Calculated properties

defect chalcopyrite CdGa2Se4 by DFT-PBEsol -> average volume per atom 25 A^3/atom [experiment: volume = 25.28 Å³/atom (diffraction)]
Ga3PAsSb (No. 44) by DFT-PBE -> average volume per atom 25 A^3/atom
B1 LiCl by PW91 -> average volume per atom 17 A^3/atom [experiment: volume = 17.00 Å³/atom (diffraction)]
In2GaAl2P5 (Cm) by DFT-PBEsol -> average volume per atom 22 A^3/atom
ScIn2N3 (No. 36) by DFT-r2SCAN -> average volume per atom 15 A^3/atom
In4GaP5 (No. 8) by GFN1-xTB (tight binding) -> average volume per atom 26 A^3/atom
C1b NiMnSb by DFT-PBE -> average volume per atom 17 A^3/atom [experiment: volume = 17.29 Å³/atom (diffraction)]
LuAsO4 (I41/amd) by DFT-r2SCAN -> average volume per atom 13 A^3/atom [experiment: volume = 12.53 Å³/atom (diffraction)]
TiC2O6 (No. 21) by DFT-PBEsol -> average volume per atom 11 A^3/atom
LiAg (P63/mmc) by PW91 -> average volume per atom 17 A^3/atom [experiment: LiAg (Pm-3m): volume = 15.90 Å³/atom (diffraction)]
ZnAs (Pbca) by DFT-PBE -> average volume per atom 20 A^3/atom [experiment: volume = 19.46 Å³/atom (100 K, diffraction)]
Na2PdF4 (No. 14) by DFT-r2SCAN -> average volume per atom 14 A^3/atom
Ti3Ag (Imm2) by EAM (force field) -> average volume per atom 18 A^3/atom [experiment: Ti3Ag (P4/mmm): volume = 17.31 Å³/atom (diffraction)]
SiGeO4 (No. 14) by DFT-PBE -> average volume per atom 8 A^3/atom
Pb2SSe (No. 129) by PET-OMAD-S (machine-learned potential) -> average volume per atom 27 A^3/atom
Zn3S2Se (R3) by SevenNet-0 (machine-learned potential) -> average volume per atom 21 A^3/atom
GaAlO3 (No. 161) by SevenNet-l3i5+D3(BJ) (machine-learned potential) -> average volume per atom 9 A^3/atom
hexagonal La2O2S (P-3m1) by DFT-r2SCAN -> average volume per atom 20 A^3/atom [experiment: volume = 19.70 Å³/atom (diffraction)]
TaVSb2O10 (No. 8) by MACE-MPA-0 (machine-learned potential) -> average volume per atom 14 A^3/atom
TaNbMo2O8 (No. 2) by PET-OMat-S (machine-learned potential) -> average volume per atom 11 A^3/atom
diamond (C) by PET-MAD-S 1.6 (machine-learned potential) -> average volume per atom 6 A^3/atom [experiment: volume = 5.67 Å³/atom (323 K, diffraction)]
NbPSe (Immm) by DFT-r2SCAN -> average volume per atom 18 A^3/atom [experiment: volume = 17.15 Å³/atom (diffraction)]
AlB5N6 (No. 157) by MACE-MPA-0+D3(BJ) (machine-learned potential) -> average volume per atom 6 A^3/atom
body-centered cubic W by revPBE -> average volume per atom 16 A^3/atom [experiment: volume = 15.85 Å³/atom (298 K, diffraction)]